Calculated properties

Ba2SeO5 (space group Pnma, No. 62)
functional: HSE06 hybrid DFT
calculated minimum direct band gap: 4.52 eV

KCaSiO3(OH) (space group P21)
functional: HSE06 hybrid DFT
calculated minimum direct band gap: 6.19 eV

Cu2SiSeS2 (space group Imm2, No. 44)
functional: HSE06 hybrid DFT
calculated minimum direct band gap: 1.34 eV

CaMnSe2 (space group R-3m)
functional: HSE06 hybrid DFT
calculated minimum direct band gap: 2.68 eV
bandgap calculated with spin–orbit coupling (SOC): 2.65 eV

HgAg2SiSeS3 (space group Pmn21, No. 31)
functional: HSE06 hybrid DFT
calculated minimum direct band gap: 1.37 eV
bandgap calculated with spin–orbit coupling (SOC): 1.37 eV

alpha-germanium telluride (space group R3m, No. 160)
functional: HSE06 hybrid DFT
calculated minimum direct band gap: 0.96 eV

FeMn2SbO6 (space group Pc, No. 7)
functional: HSE06 hybrid DFT
calculated minimum direct band gap: 2.61 eV

ordered K0.8Na0.2Cl (space group R-3m, No. 166)
functional: HSE06 hybrid DFT
calculated minimum direct band gap: 6.51 eV

GaTeCl (space group Pnnm, No. 58)
functional: HSE06 hybrid DFT
calculated minimum direct band gap: 3.16 eV

Ba3P2O6 (space group P-1)
functional: HSE06 hybrid DFT
calculated minimum direct band gap: 3.97 eV

potassium selenate (K2SeO4) (space group Pnma, No. 62)
functional: HSE06 hybrid DFT
calculated minimum direct band gap: 5.99 eV

magnesium boron nitride (Mg3BN3) (space group P4/mmm, No. 123)
functional: r2SCAN meta-GGA
calculated minimum direct band gap: 0.84 eV

mercury(II) molybdate (HgMoO4) (space group C2/c, No. 15)
functional: HSE06 hybrid DFT
calculated minimum direct band gap: 3.84 eV

CdZn3S4 (space group P-43m)
functional: HSE06 hybrid DFT
calculated minimum direct band gap: 2.88 eV
calculated density: 4.27 g/cc
energy relative to competing phases: 16 meV per atom
expt.: Cd0.25Zn0.75S (alloy, P63mc): band gap = 3.2 eV (film, optical absorption)

Ba2NF (space group R-3m, No. 166)
functional: HSE06 hybrid DFT
calculated minimum direct band gap: 1.91 eV

Ga2Sr3O6 (space group R-3, No. 148)
functional: r²SCAN0
calculated minimum direct band gap: 5.58 eV
calculated density: 4.71 g/cc
energy relative to competing phases: 45 meV per atom

Ca2NBr (space group R-3m)
functional: HSE06 hybrid DFT
calculated minimum direct band gap: 3.52 eV
bandgap calculated with spin–orbit coupling (SOC): 3.50 eV

aluminum arsenate (AlAsO4) (space group I-4, No. 82)
functional: HSE06 hybrid DFT
calculated minimum direct band gap: 6.61 eV

Sr2CaP4 (space group Fdd2)
functional: HSE06 hybrid DFT
calculated minimum direct band gap: 1.63 eV

Na2GeO3 (space group Cmc21)
functional: r2SCAN meta-GGA
calculated minimum direct band gap: 4.01 eV

WMgSrBaO6 (space group F-43m, No. 216)
functional: HSE06 hybrid DFT
calculated minimum direct band gap: 4.40 eV

Rb2NaInF6 (space group Fm-3m)
functional: HSE06 hybrid DFT
calculated minimum direct band gap: 7.80 eV

CeSiO4 (space group I41/amd)
functional: HSE06 hybrid DFT
calculated minimum direct band gap: 3.39 eV
calculated density: 5.14 g/cc
energy relative to competing phases: 23 meV per atom

As2Se5 (space group Fdd2)
functional: HSE06 hybrid DFT
calculated minimum direct band gap: 2.46 eV